Calculated properties

With r²SCAN, we obtain for KGaO2 (Fd-3m) (at 5 GPa) a calculated minimum direct energy gap of 3.279 eV.
With GGA-PBE, we obtain for tetragonal MoO₂ (remark: doubtful) a maximum local spin moment of 1.145 μB.
Calculations on MgZn₂O₃ (P3m1, no. 156) ((101̄0) biaxial strain, ε = -3%) with HSE06@PBE yield a calculated VBM–CBM gap of 2.87 eV. Experiment gives MgZn2O3 (alloy, P63mc) a band gap of 3.99 eV (film, optical transmission).
Calculations on Sn₂CO₆ (C222, no. 21) with r²SCAN yield an average volume per atom of 16.4 Å3/atom.
With MACE-MPA-0 (machine-learned potential), we obtain for HfTiV2O8 (P2) (+1.6% biaxial strain in the (001) plane, other dimensions held) a ΔE vs. the undeformed cell of 6.636 meV per atom and an average in-plane normal stress (+ tensile, − compressive) of 5.208 GPa.
Calculations on ordered AlAs₀.₂₅Sb₀.₇₅ (Cmmm, no. 65) (at a pressure of 2 GPa) with r²SCAN yield an average volume per atom of 20.3 Å3/atom.
With GGA-PBEsol, we obtain for ZrTi2Hf2N5 (R3m) an average volume per atom of 10.6 Å3/atom.
With HSE06@PBE, we obtain for B₆PSb₅ (P3m1, no. 156) a calculated VBM–CBM gap of 1.06 eV.
Calculations on an isolated sheet of IrO₂ with vdW-DF yield a mean density of states in a window of roughly ±0.2 eV centred on EF of 0.901 states/eV per atom.
Calculations on GeSiN₂O (Cm, no. 8) with PBE+D3(BJ) yield a calculated minimum direct energy gap of 3.284 eV.
Calculations on θ-Al₂O₃ (under +4.5% shear between [010] and [100]) with DFT-LDA yield a ΔE vs. the undeformed cell of 7.145 meV per atom and a shear stress of 5.486 GPa.
With DFT-LDA, we obtain for K2TaNbS6 (P4/mmm) an enthalpy of formation of -1.13 eV per atom.